{"formula": "Hg5S4Te", "sg": "I-4m2", "xc": "DFT-LDA", "remark": "without LO-TO splitting", "highest Γ-point phonon frequency [cm-1]": 267}
{"formula": "WSTe", "case": "isolated sheet, -0.5% in-plane biaxial strain", "xc": "PBE0@PBE", "computed band-gap energy [eV]": 2.46}
{"formula": "chalcopyrite CuAlSe2", "sg": "I-42d", "xc": "SevenNet-l3i5 (machine-learned potential)", "ΔHf [eV per atom]": -0.64}
{"formula": "NbW₃S₈", "sg": "#187", "case": "(0001) plane strained biaxially by +1.2%", "xc": "revPBE", "remark": "doubtful: the average over energy may be far from the value at the Fermi level itself, and can even change the other way", "mean density of states in a window of roughly ±0.4 eV centred on EF [states/eV per atom]": 0.188}
{"formula": "MgCuZn₄O₆", "sg": "#156", "case": "at p = 4 GPa", "xc": "DFT (PBE)", "computed band-gap energy [eV]": 0.00}
{"formula": "Ba2LaNbO6", "sg": "Amm2", "case": "at 7.5 GPa", "xc": "r2SCAN meta-GGA", "computed minimum direct band gap [eV]": 1.886}
{"formula": "HgCdSeTe", "sg": "#160", "xc": "PET-OMat-S (machine-learned potential)", "ΔHf [eV per atom]": -0.19}
{"formula": "SnCdO₂", "sg": "#99", "xc": "optB88-vdW", "V/N [Å³/atom]": 17.5}
{"formula": "molybdenum diphosphide", "sg": "#12", "case": "applied [010]–[001] shear of +1.12%", "xc": "optB88-vdW", "mean density of states in a window of roughly ±0.2 eV centred on EF [states/eV per atom]": 0.242}
{"formula": "Al₄Sb₃Bi", "sg": "#115", "case": "using the Ga₄Sb₃Bi cell parameters", "xc": "SevenNet-0+D3(BJ) (machine-learned potential)", "modulus of rigidity (Hill average) [GPa]": 16.33, "VRH Young's modulus [GPa]": 44.63, "stiffness matrix element C11 [GPa]": 79.07, "stiffness matrix element C12 [GPa]": 40.06, "stiffness matrix element C13 [GPa]": 47.50, "stiffness matrix element C33 [GPa]": 72.50}
{"formula": "Sn2GeSiO8", "sg": "Cmm2", "case": "+1.5% biaxial strain in the (010) plane", "xc": "HSE03", "computed minimum direct band gap [eV]": 2.395}
{"formula": "barium aluminum niobate", "sg": "#123", "xc": "r²SCAN+D3(BJ)-ATM", "min. optical phonon freq. at Γ (imag. as negative) [cm-1]": 41.03}
{"formula": "A15 Mo₃Al", "case": "(001) plane strained biaxially by -1.2%", "xc": "LDA (VWN)", "mean density of states in a window of roughly ±0.2 eV centred on EF [states/eV per atom]": 0.421}
{"formula": "Hg₃S₂Se", "sg": "#8", "xc": "r2SCAN meta-GGA", "remark": "doubtful: it includes the strain energy of another functional's geometry", "energy difference ΔE with respect to the Imm2 ordered configuration [meV atom⁻¹]": 1.727}
{"formula": "HfZrS₃O", "sg": "#6", "xc": "MACE-MPA-0 (machine-learned potential)", "energy difference ΔE with respect to the Amm2 ordered configuration [meV atom⁻¹]": -13.20}
{"formula": "monoclinic lithium metaborate", "case": "uniaxial [001] strain of -2.25%", "xc": "HSE06@PBE", "computed band-gap energy [eV]": 7.64, "lab value": "unstrained LiBO2 (P21/c): optical gap 7.56 eV (vacuum-UV transmission cutoff)"}
{"formula": "Ti₂W₂MoS₁₀", "case": "isolated sheet", "xc": "HSE06 hybrid DFT", "computed minimum direct band gap [eV]": 0.489}
{"formula": "Li2Fe3TeO8", "sg": "P63mc", "xc": "r2SCAN meta-GGA", "remark": "doubtful: the gap is so narrow that the bands may be crossed or inverted", "computed band-gap energy [eV]": 0.10}
{"formula": "wurtzite ZnO", "sg": "P63mc", "xc": "PBE+D3(BJ)", "remark": "doubtful", "mean clamped-ion dielectric constant": 5.371, "lab value": "electronic permittivity 3.75 (wurtzite)"}
{"formula": "TiTaNb2N4", "sg": "P3m1", "case": "+3% biaxial strain in the (0001) plane", "xc": "r2SCAN meta-GGA", "out-of-plane strain ε⊥ for the (0001) orientation [%]": -1.360}
{"formula": "Hg2TeS", "sg": "R-3m", "case": "on the lattice of Pb2TeS", "xc": "DFT-LDA", "computed band-gap energy [eV]": 0.00}
{"formula": "Ti₄IrNi₃Si₄", "sg": "#6", "xc": "DFT (PBEsol)", "mean density of states in a window of roughly ±0.4 eV centred on EF [states/eV per atom]": 0.614}
{"formula": "PtGe₃Se₃Te", "sg": "#123", "xc": "DFT (PBEsol)", "ΔHf [eV per atom]": -0.15}
{"formula": "orthorhombic silicon diselenide", "case": "(001) plane strained biaxially by -0.75%", "xc": "HSE06@PBE", "computed minimum direct band gap [eV]": 2.839}